1. 2H-MoTe2 (P63/mmc), -0.5% uniaxial strain along [0001]: rev-vdW-DF2 volume 25 Å³ per atom; vs measured: unstrained MoTe2 (P63/mmc): volume 24.96 Å³/atom (diffraction)
2. Br<sub>3</sub>F (Cmc2<sub>1</sub>): r²SCAN+D3(BJ) volume 28 Å³ per atom
3. Ba<sub>6</sub>ZrS<sub>8</sub> (Fm-3m): r2SCAN volume 33 Å³ per atom
4. Fe<sub>2</sub>GaAl (I4/mmm): MACE-MPA-0 (machine-learned potential) volume 12 Å³ per atom
5. half-Heusler DyPdBi: HSEsol (remark: not the ground state) volume 24 Å³ per atom
6. L12 VNi<sub>3</sub> (Pm-3m): r²SCAN+rVV10 volume 11 Å³ per atom; vs measured: VNi3 (I4/mmm): volume 11.31 Å³/atom (diffraction)
7. Ga<sub>4</sub>N<sub>3</sub>As (P3m1), uniaxial [1-100] strain of -1.5%: HSE06 volume 14 Å³ per atom
8. ZrNb<sub>3</sub>C<sub>4</sub> (I4/mmm): GAM volume 11 Å³ per atom
9. Nb<sub>4</sub>InAlC<sub>2</sub> (P-6m2): MACE-MPA-0 (machine-learned potential) volume 16 Å³ per atom
10. KVOBr<sub>3</sub>Cl (P1), ε<sub>biax</sub> = +0.75% in the (001) plane: PBEsol volume 26 Å³ per atom
11. In<sub>3</sub>PSb<sub>2</sub> (I-4m2): PET-MAD-S 1.6 (machine-learned potential) volume 32 Å³ per atom
12. Ag<sub>2</sub>Cu (I4/mmm): r2SCAN volume 15 Å³ per atom
13. MgHfAu<sub>2</sub> (Fm-3m): r²SCAN+rVV10 volume 18 Å³ per atom
14. PtNiH6 (R-3): HSE06 volume 8 Å³ per atom
15. Li<sub>2</sub>HgSiTe<sub>4</sub> (I-42m): PET-OMat-S (machine-learned potential) volume 31 Å³ per atom
16. CsKSn<sub>2</sub>O<sub>3</sub> (C2): MACE-MPA-0 (machine-learned potential) volume 26 Å³ per atom
17. PtNiSi (P3m1), uniaxial [1-100] strain of +2.4%: MACE-MPA-0 (machine-learned potential) volume 14 Å³ per atom
18. Li<sub>3</sub>AsSe<sub>4</sub> (P-43m): SevenNet-0 (machine-learned potential) volume 25 Å³ per atom
19. orthorhombic SrCuO<sub>2</sub>, at 2.5 GPa: r²SCAN+SOC volume 14 Å³ per atom
20. A15 vanadium-gallium, ε<sub>biax</sub> = +1.5% in the (001) plane: HSE06 volume 13 Å³ per atom
21. RuPSe (P2<sub>1</sub>/c), at 9 GPa: HSE06 volume 15 Å³ per atom
22. Ga<sub>2</sub>AsBi (I-42d): PET-MAD-S 1.6 (machine-learned potential) volume 27 Å³ per atom
23. BaPtP<sub>2</sub> (P2/m): r2SCAN volume 23 Å³ per atom
24. In3NPAs (P3m1), at 1 GPa: rMS-RPBEl volume 23 Å³ per atom